Relaxed structures from a DFT study of Ca on In's site in InN (P63mc)

They can include metastable forms and reference structures, such as a clean host or a free molecule. Learned potentials proposed many of the starting structures, and made any amorphous part.

A periodic cell (CaIn35N36, net moment 1 μB), relaxed in DD-RSH-CAM:
72
Lattice="10.6423 0 0 5.3212 9.2165 0 0 0 11.4437" pbc="T T T"
In 7.028 2.105 0.033
In 14.204 8.101 0.031
N 3.551 2.047 2.161
N 7.1 2.048 2.183
N 10.632 2.038 2.229
N 5.329 5.121 2.156
N 8.879 5.121 2.166
N 12.421 5.117 2.162
N 7.104 8.194 2.166
N 10.65 8.192 2.151
N 14.196 8.191 2.181
In 3.554 4.096 2.844
In 8.877 7.169 2.848
In 1.761 1.033 2.859
In 5.316 1.018 2.852
In 8.883 1.028 2.892
In 7.105 4.107 2.852
In 10.647 4.074 2.86
In 5.338 7.166 2.852
In 12.412 7.16 2.851
N 1.788 1.027 5.038
N 5.33 1.024 5.018
N 3.565 4.104 5.012
N 7.104 4.104 5.019
N 10.654 4.103 5.039
N 5.335 7.168 5.019
N 8.884 7.174 5.016
N 12.423 7.171 5.017
N 8.872 1.023 5.062
In 3.56 2.057 5.699
In 7.093 2.059 5.699
In 10.658 2.055 5.716
In 5.332 5.124 5.714
In 8.88 5.129 5.704
In 12.432 5.123 5.7
In 7.11 8.194 5.703
In 10.653 8.195 5.711
In 14.2 8.181 5.7
N 10.652 2.047 7.915
N 3.559 2.057 7.863
N 7.078 2.057 7.872
N 5.327 5.118 7.885
N 8.866 5.123 7.867
N 12.434 5.117 7.863
N 7.102 8.181 7.866
N 10.648 8.19 7.883
N 14.193 8.165 7.871
In 8.854 1.01 8.455
In 1.81 1.007 8.568
In 5.312 1.023 8.562
In 3.552 4.094 8.573
In 7.105 4.103 8.568
In 10.65 4.128 8.57
In 5.337 7.166 8.566
In 8.871 7.164 8.572
In 12.415 7.153 8.563
N 8.641 0.89 10.648
N 1.879 0.981 10.702
N 5.342 1.021 10.734
N 3.568 4.104 10.745
N 7.118 4.114 10.743
N 10.659 4.202 10.702
N 5.351 7.178 10.742
N 8.882 7.173 10.735
N 12.425 7.179 10.735
In 3.553 2.049 11.433
Ca 10.605 2.022 11.367
In 5.337 5.129 11.434
In 8.904 5.145 11.437
In 12.42 5.117 11.432
In 7.137 8.205 11.437
In 10.643 8.189 11.427

A periodic cell (CaIn35N36, charge +1), relaxed in DD-RSH-CAM with forces of up to 0.75 eV/Å left:
72
Lattice="10.6423 0 0 5.3212 9.2165 0 0 0 11.4437" pbc="T T T"
In 7.043 2.054 0.043
In 5.331 5.009 0.043
In 6.993 8.081 0.018
In 14.308 8.112 0.015
In 10.645 8.206 0.018
In 3.708 2.164 0.11
Ca 10.442 2.35 0.16
N 8.849 5.148 2.148
N 3.523 2.044 2.201
N 7.079 2.045 2.195
N 5.312 5.079 2.199
N 12.423 5.157 2.158
N 7.069 8.203 2.164
N 10.636 8.208 2.176
N 14.21 8.209 2.165
N 10.625 2.104 2.382
In 1.729 1.022 2.9
In 5.313 1.014 2.913
In 8.865 1.026 2.912
In 3.514 4.117 2.904
In 7.11 4.102 2.89
In 10.638 4.18 2.906
In 5.314 7.141 2.87
In 8.857 7.189 2.861
In 12.421 7.198 2.861
N 10.644 4.199 5.046
N 5.32 7.151 5.021
N 8.871 7.198 5.018
N 12.419 7.204 5.02
N 1.784 1.025 5.059
N 5.317 1.047 5.067
N 8.854 1.024 5.065
N 3.537 4.101 5.057
N 7.106 4.097 5.051
In 10.638 2.124 5.587
In 3.539 2.059 5.741
In 7.1 2.058 5.747
In 5.325 5.112 5.727
In 8.855 5.164 5.736
In 12.428 5.169 5.736
In 7.085 8.184 5.699
In 10.643 8.204 5.726
In 14.203 8.188 5.713
N 10.634 2.189 7.736
N 3.512 2.036 7.938
N 7.121 2.029 7.941
N 5.319 5.079 7.892
N 8.831 5.171 7.892
N 12.44 5.174 7.892
N 7.061 8.178 7.855
N 10.637 8.206 7.897
N 14.213 8.181 7.872
In 1.664 1.04 8.379
In 8.976 1.04 8.424
In 10.638 4.191 8.547
In 5.313 1.027 8.569
In 3.527 4.103 8.568
In 7.105 4.096 8.584
In 5.318 7.128 8.589
In 8.844 7.212 8.568
In 12.428 7.213 8.576
N 10.066 0.489 10.329
N 0.777 0.563 10.37
N 5.287 1.032 10.749
N 10.639 4.365 10.674
N 8.83 7.291 10.741
N 3.489 4.079 10.751
N 7.142 4.061 10.76
N 5.326 6.944 10.751
N 12.467 7.292 10.751
In 8.856 5.238 11.419
In 12.407 5.227 11.432
